Simulation summary

cubic MnCo2Al [Fm-3m], (110) biaxial strain, ε = +0.8%; DFT-PBEsol (remark: doubtful); spin polarisation near the Fermi level: 82.14 %
FeCu3C6N6 [P-31m], -1.5% biaxial strain in the (11-20) plane; DFT-PBEsol; density of states within about 0.4 eV of the Fermi level: 0.491 states/eV per atom; spin polarisation near the Fermi level: -33.68 %; largest spin moment on one atom: 0.510 μB
orthorhombic InGa2NAs2 [Imm2]; r2SCAN+D3(BJ); density of states within about 0.2 eV of the Fermi level: 0.045 states/eV per atom
hexagonal CrS [P63/mmc]; DFT (r2SCAN) (remark: not the ground state); volume: 16.7 Å³ per atom; vs lab value: volume 14.81 Å³/atom (diffraction)
tetragonal LaPO4 [I41/a]; hybrid DFT (HSE06); density: 5.268 g/cm³; mean distance to the nearest neighbour: 1.703 Å; lattice constant a: 4.984 Å; lattice constant c: 11.87 Å; mean distance from the P site to its 4 nearest neighbours: 1.539 Å; vs lab value: LaPO4 (monazite, P21/c): density 5.08 g/cm³ (calculated from cell)
rhombohedral Co4ZnSi3 [R3], (0001) biaxial strain, ε = -1.6%; DFT (r2SCAN); magnetic moment: 0.27 μB per atom
hexagonal Mg3Y3RhCuZn [P-62c]; DFT-PBEsol; formation energy: -0.36 eV per atom
monoclinic ZrTi2SnTe8 [P2]; rev-vdW-DF2; formation energy: -0.57 eV per atom
triclinic C6H22Br4N2Sn [P-1]; r2SCAN+D3(BJ); volume: 11.4 Å³ per atom
TiCrIr6 [P-6m2]; DFT-PBEsol; lowest optical phonon at the zone centre (negative if imaginary): 90.74 cm⁻¹
tetragonal MgZrZn [P4/nmm]; BEEF-vdW; density of states within about 0.2 eV of the Fermi level: 0.591 states/eV per atom; Young's modulus (Hill average): 94.26 GPa; elastic constant C11: 118.3 GPa; elastic constant C12: 32.05 GPa; elastic constant C13: 51.66 GPa; elastic constant C33: 86.11 GPa
full-Heusler MnCo2Sn, (111) biaxial strain, ε = +1.5%; BLYP; magnetic moment: 1.25 μB per atom; vs lab value: unstrained MnCo2Sn (Fm-3m): saturation moment per atom 1.27 μB
rhombohedral MoGaO2 [R-3m]; DFT (r2SCAN); density of states within about 0.2 eV of the Fermi level: 0.334 states/eV per atom; mean Fermi velocity: 6.293 10⁵ m/s
trigonal Ti9Cd3CN2 [P-3m1]; optPBE-vdW; density of states within about 0.4 eV of the Fermi level: 0.772 states/eV per atom
cubic TaCu2 [Fd-3m], (110) biaxial strain, ε = +1.6%; DFT-PBEsol; density of states within about 0.2 eV of the Fermi level: 1.733 states/eV per atom; energy relative to the unstrained cell: 5.427 meV/atom; mean in-plane stress, positive in tension: 4.146 GPa
orthorhombic MgTiPd4 [Cmmm], lattice parameters set to MgTiAu4 values; DFT-PBEsol; theoretical band gap: 0.00 eV